DFT results

* TlO(OH) (space group P21/c): HSE06 calculated smallest valence-to-conduction band separation at the same k-point 1.16 eV
* CdF2·2H2O (space group C2221, No. 20): HSE06 calculated smallest valence-to-conduction band separation at the same k-point 5.73 eV
* Hg3Te2Br2 (space group I213, No. 199): HSE06 calculated smallest valence-to-conduction band separation at the same k-point 2.66 eV; vs observed: band gap = 2.7 eV (cubic)
* Cs2RbPb4CuF12 (space group C2/m): PBE0 calculated smallest valence-to-conduction band separation at the same k-point 4.68 eV, calculated band gap with SOC 4.51 eV, ρ 5.90 g cm⁻³, formation energy with respect to competing phases 60 meV per atom
* BaPd3S (space group Pm-3m, No. 221): HSE06 calculated smallest valence-to-conduction band separation at the same k-point 0.65 eV, calculated band gap with SOC 0.15 eV
* Ce2HfO5 (space group Pnma, No. 62): HSE06 calculated smallest valence-to-conduction band separation at the same k-point 3.11 eV, calculated band gap with SOC 3.06 eV
* Ge2MoO6 (space group C2/m): HSE06 calculated smallest valence-to-conduction band separation at the same k-point 1.85 eV
* BeAlGeN3 (space group Cmc21): HSE06 calculated smallest valence-to-conduction band separation at the same k-point 4.72 eV, calculated band gap with SOC 4.71 eV
* β-Li3TaO4 (space group C2/c, No. 15): HSE06 calculated smallest valence-to-conduction band separation at the same k-point 6.38 eV, ρ 5.92 g cm⁻³, formation energy with respect to competing phases -21 meV per atom; vs observed: smallest direct gap = 4.85 eV (diffuse reflectance)
* Hg2(SH)SCl (space group P21/m, No. 11): HSE06+D3 calculated smallest valence-to-conduction band separation at the same k-point 1.66 eV, calculated band gap with SOC 1.66 eV, ρ 6.11 g cm⁻³, formation energy with respect to competing phases 61 meV per atom
* SrBi2O4 (space group I4/mmm, No. 139): HSE06 calculated smallest valence-to-conduction band separation at the same k-point 2.14 eV
* cubic perovskite SrTiO3: HSE06 calculated smallest valence-to-conduction band separation at the same k-point 3.73 eV, calculated band gap with SOC 3.34 eV, ρ 5.16 g cm⁻³, formation energy with respect to competing phases -35 meV per atom; vs observed: smallest direct gap = 3.75 eV (cubic perovskite), band gap = 3.2 eV (bulk), density = 5.12 g/cm³ (293 K)
* Cs4Pt3O3(TeO3)2 (space group P31m, No. 157): HSE06 calculated smallest valence-to-conduction band separation at the same k-point 2.45 eV
* TiO2 (space group Pbca, No. 61): HSE06 calculated smallest valence-to-conduction band separation at the same k-point 3.72 eV; vs observed: TiO2 (anatase, I41/amd): smallest direct gap = 3.5 eV
* OsSiS (space group Pmn21, No. 31): HSE06 calculated smallest valence-to-conduction band separation at the same k-point 1.76 eV, calculated band gap with SOC 1.19 eV
* BaHf2SnS6 (space group P21/m, No. 11): HSE06 calculated smallest valence-to-conduction band separation at the same k-point 1.52 eV
* NbO(AsO4) (space group Pna21, No. 33): HSE06 calculated smallest valence-to-conduction band separation at the same k-point 4.43 eV
* Al2Ge5O13 (space group P2/m, No. 10): r²SCAN+rVV10 calculated smallest valence-to-conduction band separation at the same k-point 2.99 eV
* Ba2AlSbTe2 (space group Pnma, No. 62): HSE06 calculated smallest valence-to-conduction band separation at the same k-point 0.92 eV, calculated band gap with SOC 0.83 eV
* KTaO3 (space group Pm-3m, No. 221): HSE06 calculated smallest valence-to-conduction band separation at the same k-point 4.24 eV, calculated band gap with SOC 3.45 eV, ρ 7.03 g cm⁻³, formation energy with respect to competing phases -65 meV per atom; vs observed: smallest direct gap = 4.15 eV (295 K, spectroscopic ellipsometry), band gap = 3.5 eV (perovskite, approximate), density = 7.022 g/cm³ (cubic perovskite, calculated from crystal structure)
* cubic antiperovskite Sr3SiO: HSE06 calculated smallest valence-to-conduction band separation at the same k-point 0.25 eV; vs observed: Sr3SiO (Pnma): band gap = 0.84 eV (powder, diffuse reflectance)
* MgZnBe2Te4 (space group P21): HSE06 calculated smallest valence-to-conduction band separation at the same k-point 2.79 eV
* Mg3IrO6 (space group R-3, No. 148): HSE06 calculated smallest valence-to-conduction band separation at the same k-point 1.94 eV
* TlInTeO6 (space group P42nm, No. 102): HSE06 calculated smallest valence-to-conduction band separation at the same k-point 1.67 eV, calculated band gap with SOC 1.59 eV
* cubic HfO2 (space group Fm-3m, No. 225): HSE06 calculated smallest valence-to-conduction band separation at the same k-point 5.41 eV; vs observed: HfO2 (monoclinic, P21/c): smallest direct gap = 5.61 eV (powder, 300 K, diffuse reflectance)
* LuBi2ScO8 (space group C2/c, No. 15): r2SCAN calculated smallest valence-to-conduction band separation at the same k-point 1.33 eV, calculated band gap with SOC 1.32 eV
* Sr2HgTeO6 (space group P21/c, No. 14): HSE06 calculated smallest valence-to-conduction band separation at the same k-point 2.89 eV, calculated band gap with SOC 2.78 eV
* RbGaPo2 (space group C2/c, No. 15): HSE06 calculated smallest valence-to-conduction band separation at the same k-point 1.18 eV, calculated band gap with SOC 0.52 eV, ρ 5.75 g cm⁻³, formation energy with respect to competing phases -43 meV per atom
* Lu3NbO7 (space group Cm): HSE06 calculated smallest valence-to-conduction band separation at the same k-point 4.52 eV; vs observed: Lu3NbO7 (alloy, Fm-3m): band gap = 3.8 eV (absorption edge in optical transmission)
* Sr3BeO4 (space group R-3c): HSE06 calculated smallest valence-to-conduction band separation at the same k-point 4.88 eV
* WSi2N4 (space group R3m, No. 160): HSE06 calculated smallest valence-to-conduction band separation at the same k-point 3.00 eV, calculated band gap with SOC 2.57 eV
* Rb2NaVSe4 (space group Fddd, No. 70): HSE06 calculated smallest valence-to-conduction band separation at the same k-point 2.21 eV, calculated band gap with SOC 2.20 eV